Formula, Symmetry, Case, Functional, Remark, Result, expt.
In1 S3 Si1, "P-31m, trigonal", +2% uniaxial deformation along [1-100], HSE06+D3, -, average strain perpendicular to the loading direction -0.461 %, -
As3 Ga1 In5 Sb3, "Pmm2, orthorhombic", -, r2SCAN, doubtful, k (589 nm) 1.200, -
N2 Zn3, "Fmmm, orthorhombic", -3.6% uniaxial deformation along [001], r2SCAN, doubtful, elastic strain energy 14.85 meV per atom, -
α-MoB, -, at a pressure of 6 GPa, LDA, -, V/N 9.8 Å3/atom, MoB (I41/amd) at ambient pressure: volume 10.23 Å³/atom (diffraction)
In5PAs4, I4/mmm, -, PET-OMat-S (machine-learned potential), without LO-TO splitting, highest-frequency Γ mode without LO–TO splitting 204 cm-1, -
Co8Ge, I4/mmm, -, LDA, -, electronic DOS in a window of about ±0.2 eV centered on the Fermi energy 1.093 states/eV per atom; spin polarization P close to the Fermi level -44.65 %; maximum spin magnetic moment on a single atom 1.336 μB, -
Ge1 O6 Pb1 Se1, "P312, trigonal", -, PBEsol, -, calculated energy gap 1.55 eV, -
Co6 Pt1 Rh1, "P4/mmm, tetragonal", -, r2SCAN, -, net magnetic moment μ 1.63 Bohr magnetons per atom, -